[GGA-PBEsol] ErCr4Al8 (I4/mmm) (remark: 4f moments left out): largest local moment = 1.55 Bohr magnetons, μ_0M_s = 0.00 T, abs(P(EF)) = 0.00 %, FM stabilisation energy against the most favourable competing order = -20 meV per magnetic atom
[r²SCAN] FeCo3Ge (R3m): largest local moment = 2.92 Bohr magnetons, μ_0M_s = 1.55 T, abs(P(EF)) = 41 %, FM stabilisation energy against the most favourable competing order = 117 meV per magnetic atom
[r2SCAN+U] Li3FeAl2O6 (C2/m): largest local moment = 3.99 Bohr magnetons, μ_0M_s = 0.00 T, FM stabilisation energy against the most favourable competing order = -1 meV per magnetic atom
[r²SCAN] Y(CO3)2 (I-42d): largest local moment = 0.13 Bohr magnetons, μ_0M_s = 0.11 T, abs(P(EF)) = 100 %, FM stabilisation energy against the most favourable competing order = 42 meV per magnetic atom
[r²SCAN] LiScSb (P4/nmm): largest local moment = 0.20 Bohr magnetons, μ_0M_s = 0.00 T, abs(P(EF)) = 0.00 %, FM stabilisation energy against the most favourable competing order = -5 meV per magnetic atom
[OFR2] FeBe3 (Pm-3m) (remark: the magnetic order is undecided): largest local moment = 1.63 Bohr magnetons, μ_0M_s = 0.57 T, abs(P(EF)) = 43 %
[GGA-PBEsol] inverse Heusler Fe2CoSi: largest local moment = 2.59 Bohr magnetons, μ_0M_s = 1.34 T, abs(P(EF)) = 62 %, FM stabilisation energy against the most favourable competing order = 120 meV per magnetic atom [expt.: saturation moment per atom 1.248 μB (inverse Heusler Xa (Hg2CuTi type))]
[r2SCAN+U] Sr12Zn2Co6O25 (C2/m): largest local moment = 2.78 Bohr magnetons, μ_0M_s = 0.00 T, FM stabilisation energy against the most favourable competing order = -8 meV per magnetic atom
[r²SCAN] MnVTe3 (P2_1/m): largest local moment = 4.04 Bohr magnetons, μ_0M_s = 0.54 T, abs(P(EF)) = 94 %, FM stabilisation energy against the most favourable competing order = 33 meV per magnetic atom
[GGA-PBEsol] Zr3V4Fe2 (P-1) (remark: the magnetic order is undecided): largest local moment = 0.81 Bohr magnetons, μ_0M_s = 0.03 T, abs(P(EF)) = 8 %, FM stabilisation energy against the most favourable competing order = 0.0 meV per magnetic atom
[r²SCAN] NiPd4 (I4/mmm) (remark: the magnetic order is undecided): largest local moment = 1.11 Bohr magnetons, μ_0M_s = 0.36 T, abs(P(EF)) = 63 %, FM stabilisation energy against the most favourable competing order = 17 meV per magnetic atom
[r²SCAN] FeCo5Ga4 (R-3m): largest local moment = 3.03 Bohr magnetons, μ_0M_s = 0.00 T, abs(P(EF)) = 0.00 %, FM stabilisation energy against the most favourable competing order = -5 meV per magnetic atom
[r2SCAN+U+rVV10] MnVOF5·4H2O (P2_1) (remark: the magnetic order is undecided): largest local moment = 4.09 Bohr magnetons, μ_0M_s = 0.00 T, FM stabilisation energy against the most favourable competing order = -1 meV per magnetic atom
[HSE] wolframite-type NiMoO4: largest local moment = 1.71 Bohr magnetons, μ_0M_s = 0.00 T, FM stabilisation energy against the most favourable competing order = -10 meV per magnetic atom [expt.: NiMoO4 (C2/m): ordered moment 1.45 μB (for Ni, 1.5 K, neutron powder diffraction)]
[HSEsol] Cd2MnTe3 (I-4m2): largest local moment = 4.47 Bohr magnetons, μ_0M_s = 0.00 T
[r²SCAN] Fe2Si (P-3m1): largest local moment = 2.83 Bohr magnetons, μ_0M_s = 0.00 T, abs(P(EF)) = 0.00 %, FM stabilisation energy against the most favourable competing order = -27 meV per magnetic atom
[r²SCAN] Fe6CoGe (P4/mmm): largest local moment = 2.80 Bohr magnetons, μ_0M_s = 2.18 T, abs(P(EF)) = 43 %, FM stabilisation energy against the most favourable competing order = 144 meV per magnetic atom
[r²SCAN] Ca5Y3Mn3Ti5O24 (P1): largest local moment = 3.20 Bohr magnetons, μ_0M_s = 0.00 T, FM stabilisation energy against the most favourable competing order = -6 meV per magnetic atom
[r2SCAN+rVV10] Gd2IrHg (P4/mmm): largest local moment = 7.10 Bohr magnetons, μ_0M_s = 1.84 T, abs(P(EF)) = 7 %, FM stabilisation energy against the most favourable competing order = 6 meV per magnetic atom
[r²SCAN] Mn3Pd7 (C2/m): largest local moment = 4.19 Bohr magnetons, μ_0M_s = 0.00 T, abs(P(EF)) = 0.00 %, FM stabilisation energy against the most favourable competing order = -46 meV per magnetic atom
[r²SCAN] TiCoPt (P4/nmm) (remark: the magnetic order is undecided): largest local moment = 1.85 Bohr magnetons, μ_0M_s = 0.42 T, abs(P(EF)) = 22 %, FM stabilisation energy against the most favourable competing order = 1 meV per magnetic atom
[r²SCAN] WFe15 (Pm-3m): largest local moment = 2.84 Bohr magnetons, μ_0M_s = 2.22 T, abs(P(EF)) = 47 %, FM stabilisation energy against the most favourable competing order = 137 meV per magnetic atom
[r2SCAN+U] HfVF6 (Fm-3m): largest local moment = 2.27 Bohr magnetons, μ_0M_s = 0.00 T, FM stabilisation energy against the most favourable competing order = -2 meV per magnetic atom
[r2SCAN+U] Cu2FeO2(BO3) (P21/c): largest local moment = 3.99 Bohr magnetons, μ_0M_s = 0.00 T, FM stabilisation energy against the most favourable competing order = -51 meV per magnetic atom